First-principles data

Task: estimate the MS0 result for tetragonal Ag5F4I (I4/m) (on the lattice of Ag5F4Br).
Answer: calculated smallest direct gap 0.834 eV

Task: estimate the DD-RSH-CAM result for triclinic C10H5FN2 (P-1).
Answer: calculated smallest direct gap 4.581 eV

Task: estimate the r2SCAN result for monoclinic Y3ScGeBiS2 (Pm).
Answer: density of states within about 0.2 eV of the Fermi level 0.273 states/eV per atom

Q: What does r2SCAN give for rhombohedral Al2Mo5C3 (R-3m) (on the lattice of V5Al2C3)?
A: The calculated band gap is 0.00 eV.

Q: What does HSE06 give for monoclinic PtTi4Hf2Sb (Pm)?
A: The volume is 17.9 Å³ per atom.

Task: estimate the r2SCAN+rVV10 result for orthorhombic NTe (Cmcm) (started as Cmcm).
Answer: bulk modulus 41 GPa

Q: What does PBEsol give for tetragonal Co2YAs2 (I4/mmm)?
A: The net moment is 0.29 μB per atom.

Q: What does r2SCAN give for monoclinic Zr6SiGe5 (C2)?
A: The volume is 18.5 Å³ per atom.

Task: estimate the TM result for orthorhombic MnSi6 (Cmcm) (remark: doubtful: it includes the strain energy of another functional's geometry).
Answer: energy of formation 0.05 eV per atom

Q: What does optB88-vdW give for tetragonal AuFe4Ti5 (P4/mmm)?
A: The volume is 13.7 Å³ per atom.

Task: estimate the PBEsol result for cubic CoRh3 (Pm-3m) (+1.5% uniaxial strain along [110]).
Answer: calculated band gap 0.00 eV

Q: What does MACE-MPA-0 (machine-learned potential) give for KScRu2O6 (P4/mmm)?
A: The volume is 12.1 Å³ per atom.

Task: estimate the r2SCAN result for tetragonal PdF2 (started as rutile).
Answer: lattice constant a 4.758 Å, density 5.932 g/cm³, mean distance to the nearest neighbour 2.035 Å and shortest distance from Pd to another atom 2.035 Å
As measured, it has a = 4.94, c = 3.36 Å (rutile type) and a density of 5.76 g/cm³ (tetragonal, 298 K).

Task: estimate the r2SCAN result for orthorhombic RhSbS (Pmn21) (-0.75% uniaxial strain along [100]).
Answer: lattice constant a 3.788 Å, lattice constant b 5.000 Å, lattice constant c 6.081 Å, density 7.404 g/cm³, mean distance to the nearest neighbour 2.458 Å and shortest distance from Sb to its first shell of neighbours 2.519 Å
Measurements on unstrained RhSbS (pyrite type, P213) find a density of 7.79 g/cm³ (298 K, ordered, X-ray density).

Q: What does SevenNet-l3i5 (machine-learned potential) give for tetragonal TiRb2Cl5 (P4/mmm)?
A: The elastic constant C44 is 2.58 GPa, the Poisson's ratio (Hill average) is 0.321, the longitudinal speed of sound in a polycrystal is 2.574 km/s, the transverse speed of sound in a polycrystal is 1.321 km/s and the elastic Debye temperature is 137.9 K.

Task: estimate the PBEsol result for cubic MgUSr2O6 (Fm-3m).
Answer: hole mass (harmonic mean over directions) 2.886 m_e, shear modulus (Hill average) 58.51 GPa, Young's modulus (Hill average) 151.0 GPa, elastic constant C11 206.6 GPa and elastic constant C12 76.92 GPa

Q: What does WC give for cubic FeNi (Pm-3m)?
A: The net moment is 1.73 μB per atom.
When FeNi (alloy, Fm-3m) is measured, the saturation moment per atom is 1.64 μB (magnetic induction).

Task: estimate the r2SCAN result for Mg2LaTaO6 (C2/m).
Answer: volume 13.4 Å³ per atom

Q: What does rev-vdW-DF2 give for trigonal Mo2NbSe4Te2 (P3m1)?
A: The net moment is 0.07 μB per atom.

Task: estimate the rev-vdW-DF2 result for monoclinic MgGeO3 (P21/m).
Answer: mean electron mass 0.37 electron masses

Task: estimate the SevenNet-l3i5 (machine-learned potential) result for rhombohedral AuIrBa2 (R3m).
Answer: elastic constant C11 64.71 GPa, elastic constant C12 57.19 GPa, elastic constant C13 0.03 GPa, elastic constant C33 0.03 GPa and elastic constant C44 -0.02 GPa

Task: estimate the r2SCAN+D3(BJ) result for monoclinic Sb8Se5STe6 (Cm) (+3% uniaxial strain along [100]).
Answer: volume 30.1 Å³ per atom

Q: What does MS-PBEl give for Au2SnSb (Fd-3m) (remark: doubtful: the k-mesh, or the interpolation on it, may be too coarse)?
A: The density of states within about 0.4 eV of the Fermi level is 0.411 states/eV per atom.

Q: What does DD-RSH-CAM give for α-quartz SiO2 (P3221) (+1.2% shear strain between [11-20] and [0001])?
A: The onset of strong absorption (10 per μm) is 12.42 eV, the reflectance at 589 nm is 3.153 %, the refractive index at 589 nm is 1.432, the extinction coefficient at 589 nm is 0.000, the refractive index at 193 nm is 1.478 and the extinction coefficient at 193 nm is 0.000.
Experiment gives unstrained SiO2 (quartz, P3121) a refractive index of 1.543 (single crystal, at 755 nm).